[TM] Mg2GaPN4 (Pmn21, No. 31) (remark: doubtful: the cell isn't fully relaxed): calculated band gap = 2.63 eV
[LAK] rutile tantalum dioxide: calculated band gap = 0.00 eV; vs measured: TaO2 (P42/mnm): band gap = 0.3 eV (film, spectroscopic ellipsometry)
[GW (G0W0@r²SCAN)] Ruddlesden-Popper Ba2ZrO4 (I4/mmm, No. 139): calculated band gap = 4.83 eV
[PBEsol] LiNbO2 (P63/mmc), +1% biaxial strain in the (10-10) plane: calculated band gap = 1.56 eV
[sX-LDA] lithium hexafluorostannate (P-31m, No. 162): calculated band gap = 8.63 eV
[r2SCAN] Ta2Co (I4/mcm, No. 140), +1% biaxial strain in the (110) plane: calculated band gap = 0.00 eV; vs measured: unstrained Ta2Co (C16, I4/mcm): band gap = 0 eV (a metal, no gap)
[mBEEF] PbGeSi3 (R3m, No. 160): calculated band gap = 0.00 eV
[HSE06] Nb2WB6 (R-3m), on the lattice of Mo2WB6: calculated band gap = 0.00 eV
[rVV10] α-V2O5 (Pmmn) (remark: doubtful): calculated band gap = 1.68 eV; vs measured: band gap = 2.17 eV
[GW (G0W0@r²SCAN)] NaLaIn2Br6 (R3, No. 146): calculated band gap = 5.60 eV
[HSE06] ZnSc2HfO6 (R-3, No. 148): calculated band gap = 6.08 eV
[GW (G0W0@r²SCAN)] Ba2CuNiO4 (C2/m): calculated band gap = 2.11 eV